Task: estimate the vdW-DF2 result for Sn substituting for In (site 2 of 2) in Ca9In3O2 [P-3m1] (1 in 6) (remark: doubtful: it includes the strain energy of another functional's geometry).
Answer: substitutional energy -0.9 eV

Q: What does r2SCAN meta-GGA give for Ge substituting for In (GeIn) in In₂La₆NF [Fm3̄m] (1/8 substitution)?
A: The DOS near E_F (about ±0.4 eV) is 0.726 states/eV per atom.

Q: What does BEEF-vdW give for Ti₂N [P3̄1m] (remark: doubtful: it includes the strain energy of another functional's geometry)?
A: The ΔE_f is -1.2 eV per atom.
As measured, Ti2N (P42/mnm) has a formation enthalpy of -397.4 kJ/mol (handbook value quoted as experimental).

Q: What does HISS give for Sc₂Te₃ (101̄0) [R3̄] (8.1 Å slab)?
A: The CBM depth below vacuum is 4.4 eV.